formula	space group	theory	cell volume per atom [A^3/atom]	experimental value
ordered KTa0.5Nb0.5O3	#8	r²SCAN+rVV10	13	-
Sr2Pt2I	#194	r²SCAN+rVV10	30	-
CsAgCl2	#63	r²SCAN	30	volume 29.84 Å³/atom (diffraction)
Rb2Li2GeO4	#2	HSE06	15	-
Lu3Si3B2H	#189	r²SCAN	15	-
AuAlO2	#119	vdW-DF-cx	14	-
LiHg2In	#225	LDA	20	-
Ca7Hg5O6Br12	#6	r²SCAN+rVV10	25	-